Calculated properties

DFT (PBEsol) predicts that PdZn$_{5}$ (space group Amm2, no. 38) has a volume of 13.7 Å^3/atom. PET-OMat-S+D3(BJ) (machine-learned potential) gives AgAlTe$_{2}$ (space group P$\bar{4}$m2, no. 115) a volume of 30.1 Å^3/atom. In the lab, AgAlTe2 (I-42d) shows a volume of 29.31 Å³/atom (diffraction). PET-OMAD-S (machine-learned potential) predicts that Ag12Sn2BiSb (space group I4/mmm) has a volume of 18.6 Å^3/atom. PET-MAD-S 1.6 (machine-learned potential) gives TaNb$_{10}$ (space group C2/m, no. 12) a volume of 18.2 Å^3/atom. TM predicts that MgLa$_{2}$ (space group Fmmm, no. 69) has a volume of 32.3 Å^3/atom. HSE06 hybrid DFT gives LiBa4Bi3O12 (space group Im-3m) a volume of 15.3 Å^3/atom. r2SCAN meta-GGA predicts that YAlO$_{3}$ (space group Pnma, no. 62) has a volume of 10.2 Å^3/atom. Experimentally, YAlO3 (P63/mmc) has a volume of 12.34 Å³/atom (diffraction). DFT (PBEsol) gives Nb2AuC (space group R3m) a volume of 14.6 Å^3/atom. PET-OMat-S (machine-learned potential) gives ordered ScSe$_{0.5}$S$_{0.5}$ (space group R3m, no. 160) a volume of 19.2 Å^3/atom. SCAN gives KHBr$_{2}$ (space group I4/mcm, no. 140) a volume of 27.2 Å^3/atom. r2SCAN meta-GGA gives LaPd$_{2}$Sb$_{2}$ (space group P4/nmm, no. 129) a volume of 23.0 Å^3/atom. PET-OMat-S (machine-learned potential) gives UIrSn (space group P$\bar{6}$2m, no. 189) a volume of 21.2 Å^3/atom. MACE-MPA-0+D3(BJ) (machine-learned potential) predicts that ordered Al$_{0.25}$In$_{0.75}$O (space group Amm2, no. 38) has a volume of 17.0 Å^3/atom. DFT-LDA predicts that PdPtCuAl (space group Fmmm) has a volume of 13.1 Å^3/atom. rev-vdW-DF2 gives Bi$_{6}$SeS$_{5}$Te$_{3}$ (space group Cm, no. 8) a volume of 29.3 Å^3/atom. PET-OMat-S (machine-learned potential) predicts that La3In2 (space group Immm) has a volume of 32.6 Å^3/atom. PET-OMat-S (machine-learned potential) predicts that Pt$_{3}$Sn$_{4}$ (space group C2/m, no. 12) has a volume of 21.5 Å^3/atom. r2SCAN+rVV10 gives La$_{5}$Cu$_{4}$Zn (space group P4/mmm, no. 123) a volume of 24.3 Å^3/atom. HSE06 hybrid DFT gives MnHfF$_{6}$ (space group R$\bar{3}$, no. 148) (remark: doubtful) a volume of 17.5 Å^3/atom. DFT (PBEsol) gives BaAgBiTe$_{3}$ (space group P2$_{1}$/m, no. 11) a volume of 33.3 Å^3/atom. DFT (PBEsol) gives TiRu$_{2}$Ni (space group P4/mmm, no. 123) a volume of 12.9 Å^3/atom. r2SCAN meta-GGA predicts that SrMgZn$_{2}$F$_{8}$ (space group Cmmm, no. 65) has a volume of 13.0 Å^3/atom. r2SCAN+SOC gives AuZn (space group P213) a volume of 15.8 Å^3/atom. As measured, AuZn (Pm-3m) has a volume of 15.58 Å³/atom (diffraction). HSE06 hybrid DFT predicts that Zr$_{2}$CrWTa$_{4}$C$_{8}$ (space group P$\bar{1}$, no. 2) has a volume of 11.2 Å^3/atom. Stillinger-Weber (force field) predicts that Cd$_{5}$Hg$_{7}$S$_{12}$ (space group Pm, no. 6) has a volume of 25.0 Å^3/atom. MEAM (force field) gives PdNi3 (space group C2/m) a volume of 12.1 Å^3/atom. r2SCAN meta-GGA predicts that ordered Mg$_{0.625}$Cd$_{0.125}$Hg$_{0.25}$Se (space group Cm, no. 8) has a volume of 27.4 Å^3/atom. r2SCAN+rVV10 predicts that SrNiGe$_{2}$ (space group R$\bar{3}$m, no. 166) has a volume of 20.0 Å^3/atom. r2SCAN meta-GGA predicts that MgHfO$_{3}$ (space group R$\bar{3}$, no. 148) has a volume of 11.5 Å^3/atom. r2SCAN meta-GGA predicts that Ba$_{2}$ZrS$_{2}$Te$_{2}$ (space group I4/mmm, no. 139) has a volume of 31.9 Å^3/atom. r2SCAN meta-GGA predicts that Ga4Se4TeS (space group Pmm2) has a volume of 28.3 Å^3/atom. PET-OMat-S (machine-learned potential) predicts that Sr2AuN (space group R3m) has a volume of 24.8 Å^3/atom. Experimentally, Sr2AuN (Cmcm) has a volume of 23.61 Å³/atom (diffraction).